Formula & Space group & Case & experiment & Functional & Remark & Result \\
\hline
B3 MgSe & - & - & - & HSE06 & - & phonon thermal conductivity in the direction of highest conductivity at room temperature from HSE06 Boltzmann transport calculations 25.57 W/(m·K); HSE06 isotope effect P = κ_pure/κ_nat − 1 on the lattice thermal conductivity at room temperature 10.0 % \\
Tl2Cu2ZrTe4 & C222 & - & - & AMSET without the carriers' screening of phonons (r2SCAN's bands fitted to HSE06's, with spin-orbit coupling) & - & AMSET electron drift mobility at T = 900 K 7 cm²/Vs; (S²σ)_max (n-type, T = 900 K, AMSET) 6.4 μW/(cm K²); Seebeck coefficient calculated with AMSET at 900 K and an electron concentration of 10¹⁹ cm⁻³ -414 μV/K; maximum n-type thermoelectric figure of merit at 900 K for an assumed κ_L 0.43; AMSET-calculated n-type mobility at 900 K along the axis with the second-highest mobility 6 cm²/Vs; 1/τ_POP (electrons, pure crystal, 900 K) 394.5 per ps \\
chalcopyrite ZnSiAs2(101) surface & - & - & - & r2SCAN+rVV10 & - & γ_surf 0.99 J/m² \\
Ba6IrPd2 & Pnnm & - & - & r2SCAN & - & cell volume per atom 44.2 Å³ per atom \\
Pd5Te7 & C2/m & - & - & r2SCAN & - & cell volume per atom 24.4 Å³ per atom \\
CsCl-type LiHg(210) surface & - & - & - & r2SCAN & - & electron work function 3.48 eV \\
calcite-type GaBO3 & - & - & - & r2SCAN & - & net magnetization 0.00 μB/atom \\
Cs2HgTe & Fm-3m & - & - & r2SCAN+rVV10 & - & elastic shear modulus 7 GPa; elastic modulus (E) 19 GPa \\
YZr2Sn(331) surface & Fm-3m & - & - & r2SCAN & perhaps lowered by a distortion & γ_surf 0.96 J/m² \\
RbEr2CuS4 & Cmcm & - & - & r2SCAN & - & heat of formation -1.92 eV per atom \\
AlTiN2 & R-3m & - & - & anisotropic Eliashberg theory in r2SCAN & - & superconducting transition temperature from anisotropic Eliashberg theory in r2SCAN, including any correction for spin-orbit coupling 2.5 K \\
MnSc4S7 & Cm & - & - & LDA & - & TDDFT reflectance at 58.4 nm 13.0 %; TDDFT reflectance at 30.4 nm 0.98 %; TDDFT absorption depth at 58.4 nm 16.2 nm; TDDFT absorption depth at 30.4 nm 14.8 nm \\
ordered Mg0.4Hg0.2Zn0.4Se & C2 & temperature: 300, mass of: Hg, mass: 65.4 & - & Boltzmann equation in r2SCAN, with Hg's mass set to 65.4 & - & Tr(κ_ph)/3 at room temperature from the phonon Boltzmann equation at the r2SCAN level, with one atomic species assigned a different mass 4.60 W/(m·K); lattice thermal conductivity along the most conductive direction at room temperature (BTE, r2SCAN, atomic mass of one element changed) 4.93 W/(m·K); r2SCAN BTE phonon thermal conductivity κ_ph in the direction of poorest heat conduction at room temperature, with one element assigned a different mass 4.28 W/(m·K); ratio of maximum to minimum directional lattice thermal conductivity at room temperature from the Boltzmann transport equation with r2SCAN and an altered atomic mass for one element 1.15; κ_lat (avg., isotopically pure, 300 K, r2SCAN-BTE, mass of one element modified) 4.68 W/(m·K); average phonon linewidth-to-frequency ratio at room temperature from the r2SCAN Boltzmann transport equation with the mass of one element modified 1.39 % \\
Ga3PO7 & R3m & temperature: 300 & - & Boltzmann equation in PET-MAD, on a structure that the potential relaxed and DFT didn't & - & coherence fraction κ_C/κ_L at room temperature (MLIP, BTE) 6.81 %; four-phonon scattering rate normalized to the total rate for heat-carrying phonons at room temperature (BTE with MLP force constants) 29.6 %; mean free path above which phonons carry half of the heat at room temperature (Boltzmann transport, machine-learned potential) 24.9 nm; BTE-calculated a-axis lattice thermal conductivity κ_L at room temperature using a machine learning potential (MLP) 4.99 W/(m·K); κ_L along b at room temperature (BTE, MLIP) 4.99 W/(m·K); κ_L,c(300 K) from MLIP + phonon BTE 5.35 W/(m·K) \\
Gd6NiTe2 & P-62m & - & - & r2SCAN & - & elastic shear modulus 26 GPa; elastic modulus (E) 67 GPa \\
ordered Cd0.75Zn0.25Te(001) surface & I-42m & - & - & r2SCAN+rVV10 & - & γ_surf 0.48 J/m² \\
Pd5Au3 & Cmmm & - & - & r2SCAN & - & compression modulus 173 GPa \\
Ta4FeGa(001) surface & P4/mcc & - & - & r2SCAN & - & γ_surf 2.75 J/m² \\
LaCO & C2/m & - & formation enthalpy = -1339 kJ/mol for La2O2C2 (CO equilibrium pressure over La2O3 + C) & r2SCANh & - & heat of formation -2.15 eV per atom \\
In3GaO6 & Ia-3 & - & - & r2SCAN & - & heat of formation -1.87 eV per atom \\
FeCo8 & I4/mmm & - & - & r2SCAN & - & mass density 8.94 g cm⁻³; cohesive energy of the solid 4.70 eV per atom; electronic density of states at the Fermi level N(E_F) 0.71 per eV per atom \\
Ba2ZnAs2 & Ibam & - & - & G0W0 with spin-orbit coupling & - & calculated electronic band gap 1.32 eV \\
La2Mn2Co15 & R-3m & - & - & r2SCAN & - & elastic shear modulus 46 GPa; elastic modulus (E) 123 GPa \\
pyrite-type NiSe2 & Pa-3 & - & - & r2SCAN with the gap of HSE06, with independent particles & - & imaginary refractive index k of the film at 365 nm 1.75; Re(ñ) of the film at 365 nm 3.39 \\
RaZn2O3 & Immm & - & - & HSE06 & - & calculated smallest direct gap 3.41 eV; calculated band gap including spin-orbit coupling 2.90 eV; mass density 8.11 g cm⁻³; decomposition energy ΔE_d (compound minus competing phases) 52 meV/atom \\
MgCd2Se3 & Imm2 & - & - & r2SCAN+rVV10 & - & cell volume per atom 27.5 Å³ per atom \\
Ti3TaGe2C2 & P3m1 & - & - & r2SCAN & - & mass density 7.61 g cm⁻³; decomposition energy ΔE_d (compound minus competing phases) 6 meV/atom; cohesive energy of the solid 6.43 eV per atom; electronic density of states at the Fermi level N(E_F) 0.40 per eV per atom \\
Ca4RhIn(100) surface & P-1 & - & - & r2SCAN & - & γ_surf 0.65 J/m² \\
Zr12Tl3Sn(101) surface & Pmmm & - & - & r2SCAN & - & γ_surf 1.63 J/m² \\
Tm3Al5O12 & Ia-3d & - & - & HSE06+D3 & - & heat of formation -3.54 eV per atom \\
Sr3Ag2O5 & Immm & - & - & HSE06 & - & calculated smallest direct gap 1.38 eV; mass density 6.04 g cm⁻³; decomposition energy ΔE_d (compound minus competing phases) 35 meV/atom \\
BeSiP2 & I-42d & - & - & HSE06 & - & lattice thermal conductivity κ_a at room temperature (Boltzmann transport, HSE06 hybrid functional) 136.34 W/(m·K); lattice thermal conductivity along the b axis at room temperature from the Boltzmann transport equation with HSE06 136.34 W/(m·K); lattice part of the thermal conductivity parallel to c at room temperature (Boltzmann transport theory, HSE06 hybrid DFT) 143.27 W/(m·K); phonon mean free path at 50% cumulative lattice thermal conductivity at room temperature (BTE, HSE06) 796.8 nm; isotopically pure mean κ_L at room temperature (HSE06, BTE) 141.17 W/(m·K); relative contribution of four-phonon processes to the scattering of heat-carrying modes at room temperature, from the Boltzmann transport equation with HSE06 5.3 % \\